Calculated properties

crystal, symmetry, theory, remark, result, lab value
SnHfS4, "Imma, #74", MACE-MPA-0 (machine-learned potential), -, VRH shear modulus G 23.74 GPa; Hill-averaged Young's modulus 60.04 GPa; Poisson's ratio ν_H in the Hill approximation 0.265; longitudinal acoustic velocity (polycrystalline average) 3.882 km/s; polycrystalline transverse sound velocity 2.197 km/s; Debye characteristic temperature from elastic data 252.4 K, -
Zn3Cd3Se3TeS2, "Cm, #8", PET-OMat-S (machine-learned potential), -, VRH shear modulus G 20.32 GPa; Hill-averaged Young's modulus 53.57 GPa; maximum phonon frequency at Γ (simulation cell) 252.0 cm-1; CdZnSeTe–CdZnSeS mixing energy (R3m endmembers as reference) -1.086 meV atom⁻¹, -
rocksalt GaAs, -, GFN1-xTB (tight binding), -, VRH shear modulus G 25.48 GPa; Hill-averaged Young's modulus 68.14 GPa; c11 130.3 GPa; c12 39.42 GPa; c44 16.95 GPa, "GaAs (F-43m): shear modulus 48.7 GPa, Young's modulus 117 GPa"
Pb3S2Se, "C2/m, #12", PET-MAD-S 1.6 (machine-learned potential), -, VRH shear modulus G 25.62 GPa; Hill-averaged Young's modulus 66.22 GPa; Poisson's ratio ν_H in the Hill approximation 0.292, -
ZnHgCdTe3, "P3m1, #156", MACE-MPA-0 (machine-learned potential), -, VRH shear modulus G 14.29 GPa; Hill-averaged Young's modulus 37.97 GPa; c11 60.07 GPa; c12 27.30 GPa; c13 22.50 GPa; c33 67.47 GPa, -
GaIn2PAs2, "Imm2, #44", PBE, doubtful, VRH shear modulus G 30.85 GPa; Hill-averaged Young's modulus 78.05 GPa; Poisson's ratio ν_H in the Hill approximation 0.265; Vickers hardness H_V from an empirical formula 4.658 GPa; longitudinal acoustic velocity (polycrystalline average) 4.385 km/s; polycrystalline transverse sound velocity 2.479 km/s, -
Sn2CdZnAs2P2, "P1, #1", PBEsol, -, VRH shear modulus G 31.04 GPa; Hill-averaged Young's modulus 79.92 GPa; maximum phonon frequency at Γ (simulation cell) 327.9 cm-1; ZnSnAsP–CdSnAsP mixing energy (Cc endmembers as reference) 5.555 meV atom⁻¹; Poisson's ratio ν_H in the Hill approximation 0.287; longitudinal acoustic velocity (polycrystalline average) 4.468 km/s, -
Ni2Al5, R-3m, EAM (force field), -, VRH shear modulus G 49.37 GPa; Hill-averaged Young's modulus 129.8 GPa; c11 183.6 GPa; c12 81.91 GPa; c13 76.71 GPa; c33 211.6 GPa, -
Fe, "Fm-3m, #225", PET-OMat-S (machine-learned potential), -, VRH shear modulus G 99.91 GPa; Hill-averaged Young's modulus 229.4 GPa; c11 168.6 GPa; c12 78.62 GPa; c44 169.1 GPa; Poisson's ratio ν_H in the Hill approximation 0.148, "Fe (Im-3m): shear modulus 81.6 GPa (293 K, soft), Young's modulus 211 GPa (electrolytic iron); Fe (α, Im-3m): Poisson's ratio 0.29 (298 K)"
Au2CuSn3, P-3m1, PET-OMAD-S (machine-learned potential), -, VRH shear modulus G 26.40 GPa; Hill-averaged Young's modulus 71.79 GPa; c11 109.8 GPa; c12 73.91 GPa; c13 62.65 GPa; c33 153.2 GPa, -
HfPtSi2, Pmc21, PET-MAD-S 1.6 (machine-learned potential), -, VRH shear modulus G 59.05 GPa; Hill-averaged Young's modulus 156.2 GPa; Poisson's ratio ν_H in the Hill approximation 0.323; longitudinal acoustic velocity (polycrystalline average) 4.538 km/s; polycrystalline transverse sound velocity 2.322 km/s; Debye characteristic temperature from elastic data 305.5 K, -
Ga3AlLi4O8, "C2, #5", MACE-MPA-0 (machine-learned potential), -, VRH shear modulus G 45.63 GPa; Hill-averaged Young's modulus 116.5 GPa; maximum phonon frequency at Γ (simulation cell) 752.6 cm-1; LiAlO2–LiGaO2 mixing energy (P41212 endmembers as reference) 1.502 meV atom⁻¹; Poisson's ratio ν_H in the Hill approximation 0.276; longitudinal acoustic velocity (polycrystalline average) 6.470 km/s, -
L12 Pd3Pt, Pm-3m, PET-OMAD-S (machine-learned potential), -, VRH shear modulus G 50.90 GPa; Hill-averaged Young's modulus 141.8 GPa; ΔE_mix vs. Fm-3m Pt and Fm-3m Pd -30.04 meV atom⁻¹; Poisson's ratio ν_H in the Hill approximation 0.393; longitudinal acoustic velocity (polycrystalline average) 4.441 km/s; polycrystalline transverse sound velocity 1.866 km/s, -
NbTaLiNaO6, "R3, #146", MACE-MPA-0 (machine-learned potential), -, VRH shear modulus G 36.11 GPa; Hill-averaged Young's modulus 93.26 GPa; c11 183.8 GPa; c12 85.50 GPa; c13 19.66 GPa; c33 105.0 GPa, -
Zn4Te2SSe, "Amm2, #38", Stillinger-Weber (force field), -, VRH shear modulus G 32.86 GPa; Hill-averaged Young's modulus 86.98 GPa; maximum phonon frequency at Γ (simulation cell) 416.0 cm-1; Zn4S3Se–Zn4Te3Se mixing energy (Amm2 endmembers as reference) 20.52 meV atom⁻¹; Poisson's ratio ν_H in the Hill approximation 0.324; longitudinal acoustic velocity (polycrystalline average) 4.908 km/s, -
Al2In4As3Sb3, "Cm, #8", PET-MAD-S 1.6 (machine-learned potential), -, VRH shear modulus G 24.85 GPa; Hill-averaged Young's modulus 64.16 GPa, -
zincblende CdSe, "F-43m, #216", PET-OMat-S (machine-learned potential), -, VRH shear modulus G 15.57 GPa; Hill-averaged Young's modulus 41.84 GPa; c11 56.81 GPa; c12 38.42 GPa; c44 22.16 GPa; Poisson's ratio ν_H in the Hill approximation 0.344, "CdSe (F-43m): Young's modulus 53 GPa (film, on GaSb (211)B substrate, nanoindentation); CdSe (P63mc): shear modulus 15.29 GPa (polycrystal, 295 K, from pulse-echo speeds of sound), Poisson's ratio 0.37"
Mo7Ti, "Cmmm, #65", PET-OMAD-S (machine-learned potential), -, VRH shear modulus G 82.38 GPa; Hill-averaged Young's modulus 221.6 GPa; Poisson's ratio ν_H in the Hill approximation 0.345, -
PtCo2MnFe4, "P4/mmm, #123", PET-OMat-S (machine-learned potential), -, VRH shear modulus G 71.51 GPa; Hill-averaged Young's modulus 191.0 GPa; c11 234.9 GPa; c12 172.7 GPa; c13 168.5 GPa; c33 255.2 GPa, -
Cd3Mg3S3Te2Se, "P31m, #157", PET-MAD-S 1.6 (machine-learned potential), -, VRH shear modulus G 16.16 GPa; Hill-averaged Young's modulus 43.57 GPa; maximum phonon frequency at Γ (simulation cell) 340.1 cm-1; MgCdSTe–MgCdSSe mixing energy (P3m1 endmembers as reference) -0.871 meV atom⁻¹, -
CoAl7, C2/m, EAM (force field), -, VRH shear modulus G 26.98 GPa; Hill-averaged Young's modulus 73.06 GPa, -
ordered Mg0.75Cd0.25O, "P-43m, #215", MACE-MPA-0 (machine-learned potential), -, VRH shear modulus G 36.31 GPa; Hill-averaged Young's modulus 96.52 GPa; maximum phonon frequency at Γ (simulation cell) 504.2 cm-1; CdO–MgO mixing energy (F-43m endmembers as reference) 11.71 meV atom⁻¹; Poisson's ratio ν_H in the Hill approximation 0.329; longitudinal acoustic velocity (polycrystalline average) 6.052 km/s, -
AuAg, "P4/mmm, #123", PET-OMAD-S (machine-learned potential), -, VRH shear modulus G 38.14 GPa; Hill-averaged Young's modulus 104.5 GPa; ΔE_mix vs. Fm-3m Ag and Fm-3m Au -57.90 meV atom⁻¹, -
ferroelectric LiTaO3, R3c, CHGNet 0.3.0 (machine-learned potential), -, VRH shear modulus G 64.30 GPa; Hill-averaged Young's modulus 160.5 GPa; c11 180.3 GPa; c12 46.69 GPa; c13 75.19 GPa; c33 211.5 GPa, "shear modulus 92.02 GPa (trigonal, 298 K, Hill average of single-crystal elastic constants), Young's modulus 200 GPa (approximate value), C11 233 GPa (trigonal, single crystal), C12 47 GPa (trigonal, single crystal, constant electric field), C13 80 GPa (trigonal, single crystal, 293 K, ultrasonic), C33 275 GPa (single crystal, 298 K, constant field)"
Zn6Cd2S6TeSe, "Pm, #6", Stillinger-Weber (force field), -, VRH shear modulus G 37.07 GPa; Hill-averaged Young's modulus 96.83 GPa; maximum phonon frequency at Γ (simulation cell) 447.3 cm-1; CdZn3S3Se–CdZn3S3Te mixing energy (R3m endmembers as reference) 1.527 meV atom⁻¹; Poisson's ratio ν_H in the Hill approximation 0.306; longitudinal acoustic velocity (polycrystalline average) 5.322 km/s, -
PtIr2Pd3Ge3, "Pm, #6", PET-OMat-S (machine-learned potential), -, VRH shear modulus G 41.65 GPa; Hill-averaged Young's modulus 115.9 GPa; maximum phonon frequency at Γ (simulation cell) 251.3 cm-1; PdPtGe–PdIrGe mixing energy (Pm endmembers as reference) -20.61 meV atom⁻¹; Poisson's ratio ν_H in the Hill approximation 0.391; longitudinal acoustic velocity (polycrystalline average) 4.180 km/s, -
SnZnO3, "C2/m, #12", PBE, -, VRH shear modulus G 45.75 GPa; Hill-averaged Young's modulus 121.5 GPa, -
HgCdSTe, "Cm, #8", Stillinger-Weber (force field), -, VRH shear modulus G 20.70 GPa; Hill-averaged Young's modulus 54.71 GPa; Poisson's ratio ν_H in the Hill approximation 0.322; longitudinal acoustic velocity (polycrystalline average) 3.417 km/s; polycrystalline transverse sound velocity 1.753 km/s; Debye characteristic temperature from elastic data 190.0 K, -
SnGeSiN4, Pm, PET-OMat-S+D3(BJ) (machine-learned potential), -, VRH shear modulus G 56.42 GPa; Hill-averaged Young's modulus 147.9 GPa, -
ordered GaSb0.25P0.75, "P-43m, #215", PET-OMat-S (machine-learned potential), -, VRH shear modulus G 40.81 GPa; Hill-averaged Young's modulus 100.9 GPa; GaSb–GaP mixing energy (F-43m endmembers as reference) 59.22 meV atom⁻¹; Poisson's ratio ν_H in the Hill approximation 0.236; Vickers hardness H_V from an empirical formula 6.163 GPa; longitudinal acoustic velocity (polycrystalline average) 5.149 km/s, -
Si3GeC2O4, "C2, #5", PBE+D3(BJ), -, VRH shear modulus G 57.58 GPa; Hill-averaged Young's modulus 136.8 GPa; maximum phonon frequency at Γ (simulation cell) 922.6 cm-1; Ge2CO2–Si2CO2 mixing energy (I-4m2 endmembers as reference) -0.263 meV atom⁻¹; Poisson's ratio ν_H in the Hill approximation 0.188, -
Al4CuRu, "R-3m, #166", SevenNet-l3i5 (machine-learned potential), -, VRH shear modulus G 22.29 GPa; Hill-averaged Young's modulus 61.93 GPa; c11 121.6 GPa; c12 76.02 GPa; c13 74.83 GPa; c33 145.3 GPa, -